Simulation summary

r2SCAN gives orthorhombic TlCdZrF7 [Cmcm, #63] an average volume per atom of 16.1 Å^3/atom. r2SCAN+U predicts that monoclinic Na7Fe2O2Cl9 [C2/m, #12] has an average volume per atom of 22.1 Å^3/atom. r2SCAN predicts that rhombohedral Li3In2 [R-3m, #166] has an average volume per atom of 18.9 Å^3/atom. When Li3In2 (R-3m) is measured, the volume is 19.18 Å³/atom (diffraction). PBE predicts that orthorhombic Ta4Fe5Si3 [Amm2, #38] has an average volume per atom of 13.2 Å^3/atom. r2SCAN+rVV10 gives tetragonal KHI2 [I4/mcm, #140] an average volume per atom of 33.2 Å^3/atom. r2SCAN+U predicts that hexagonal BaFeGaO4 [P63, #173] has an average volume per atom of 16.2 Å^3/atom. PBE predicts that cubic Laves phase ZrMn2 has an average volume per atom of 14.4 Å^3/atom. r2SCAN+U gives orthorhombic Ba2CoO3 [Cmcm, #63] an average volume per atom of 18.8 Å^3/atom. r2SCAN predicts that orthorhombic CsYZnF6 [Imma, #74] has an average volume per atom of 18.6 Å^3/atom. rev-vdW-DF2 gives LiAuI4 [P21/c] an average volume per atom of 33.0 Å^3/atom. Measurements on LiAuI4 (P21/c) find a volume of 33.09 Å³/atom (diffraction). r2SCAN+U predicts that tetragonal Ba2FeWO6 [I4/mmm, #139] has an average volume per atom of 13.7 Å^3/atom. Measurements on Ba2FeWO6 (Fm-3m) find a volume of 13.46 Å³/atom (diffraction). r2SCAN+U+rVV10 predicts that RbVMoCl6 [P312] has an average volume per atom of 28.7 Å^3/atom. r2SCAN predicts that U4TiC3 [R-3m] has an average volume per atom of 14.5 Å^3/atom. PBE predicts that monoclinic TlBa2I5 [Cc, #9] has an average volume per atom of 56.2 Å^3/atom. r2SCANh predicts that orthorhombic HgSO4 [Pmn21, #31] has an average volume per atom of 12.7 Å^3/atom. Experimentally, HgSO4 (Pmn21) has a volume of 12.59 Å³/atom (diffraction). r2SCAN+U gives hexagonal LiFeO2 [P6222, #180] an average volume per atom of 13.7 Å^3/atom. r2SCAN predicts that hexagonal TaCoOs [P63/mmc, #194] has an average volume per atom of 13.8 Å^3/atom. r2SCAN+rVV10 gives tetragonal Na4TiFe2As4 [I-42m, #121] an average volume per atom of 20.9 Å^3/atom. PBE gives tetragonal Pd3As [I-4, #82] an average volume per atom of 15.7 Å^3/atom. HSEsol predicts that orthorhombic Rb2TaO2N [Cmcm, #63] has an average volume per atom of 18.6 Å^3/atom. r2SCAN gives orthorhombic Cr2SeSBr [Pnma, #62] an average volume per atom of 23.9 Å^3/atom. PBE predicts that Fe3Pt [Pm-3n] has an average volume per atom of 13.2 Å^3/atom. In the lab, Fe3Pt (Pm-3m) shows a volume of 14.49 Å³/atom (diffraction). r2SCAN gives hexagonal YbCuAs [P-62m, #189] an average volume per atom of 18.3 Å^3/atom. r2SCAN+rVV10 predicts that monoclinic K2PbF6 [P21/c, #14] has an average volume per atom of 17.0 Å^3/atom. PBE predicts that hexagonal YFe3Pt2 [P6/mmm, #191] has an average volume per atom of 16.4 Å^3/atom. r2SCAN predicts that 2H-SnS2 [P-3m1] has an average volume per atom of 24.4 Å^3/atom. r2SCAN predicts that rhombohedral Ni2Ga3Sb [R-3m, #166] has an average volume per atom of 17.3 Å^3/atom. PBE gives orthorhombic AcOI [Pnma, #62] an average volume per atom of 30.8 Å^3/atom. r2SCAN gives cubic IrAu3Zn4 [Im-3m, #229] an average volume per atom of 15.0 Å^3/atom. r2SCAN predicts that orthorhombic NaSiBO4 [Pna21, #33] (spin-paired calculation) has an average volume per atom of 10.5 Å^3/atom. In experiments on NaSiBO4 (P63), the volume is 10.25 Å³/atom (diffraction). r2SCAN predicts that wurtzite BN has an average volume per atom of 5.9 Å^3/atom. As measured, BN (F-43m) has a volume of 5.91 Å³/atom (diffraction). r2SCAN predicts that MnInAs [P4/nmm] has an average volume per atom of 23.7 Å^3/atom.